## Ti4CoCu8Al3 (P4/mmm)
PET-OMat-S (machine-learned potential) results
elastic constant C44: 93.06 GPa
Poisson's ratio (Hill average): 0.365
longitudinal speed of sound in a polycrystal: 5.254 km/s
transverse speed of sound in a polycrystal: 2.423 km/s
elastic Debye temperature: 340.5 K

## hexagonal nickel nitride
MACE-MPA-0 (machine-learned potential) results
elastic constant C44: 61.85 GPa
Poisson's ratio (Hill average): 0.356
longitudinal speed of sound in a polycrystal: 5.883 km/s
transverse speed of sound in a polycrystal: 2.785 km/s
elastic Debye temperature: 439.2 K

## tetragonal CsFe2As2 (I4/mmm, no. 139)
PET-OMat-S (machine-learned potential) results
elastic constant C44: 25.27 GPa
Poisson's ratio (Hill average): 0.233
longitudinal speed of sound in a polycrystal: 3.205 km/s
transverse speed of sound in a polycrystal: 1.892 km/s
elastic Debye temperature: 221.5 K
measured: Debye temperature = 275 K (ThCr2Si2-type tetragonal, single crystal, calorimetric, specific heat)

## tetragonal Pd6AuAg (P4/mmm, no. 123)
DFT (r2SCAN) results
elastic constant C44: 72.51 GPa
Poisson's ratio (Hill average): 0.364
longitudinal speed of sound in a polycrystal: 4.330 km/s
transverse speed of sound in a polycrystal: 2.000 km/s
elastic Debye temperature: 269.2 K

## cubic CsSrH3 (Pm-3m, no. 221)
DFT (PBEsol) results
elastic constant C44: 12.75 GPa
Poisson's ratio (Hill average): 0.204
longitudinal speed of sound in a polycrystal: 3.514 km/s
transverse speed of sound in a polycrystal: 2.142 km/s
elastic Debye temperature: 251.0 K

## tetragonal WRu5Si4 (P4/mmm, no. 123)
SevenNet-0 (machine-learned potential) results
elastic constant C44: 49.00 GPa
Poisson's ratio (Hill average): 0.405
longitudinal speed of sound in a polycrystal: 5.901 km/s
transverse speed of sound in a polycrystal: 2.362 km/s
elastic Debye temperature: 336.6 K

## W2IrPtNi2 (P4mm), on the lattice of W2CoPtNi2
DFT (PBEsol) results
elastic constant C44: 197.2 GPa
Poisson's ratio (Hill average): 0.327
longitudinal speed of sound in a polycrystal: 5.465 km/s
transverse speed of sound in a polycrystal: 2.769 km/s
elastic Debye temperature: 394.3 K

## rhombohedral Cd6S5Se (R3m, no. 160)
Stillinger-Weber (force field) results
elastic constant C44: 36.97 GPa
Poisson's ratio (Hill average): 0.229
longitudinal speed of sound in a polycrystal: 4.745 km/s
transverse speed of sound in a polycrystal: 2.815 km/s
elastic Debye temperature: 316.1 K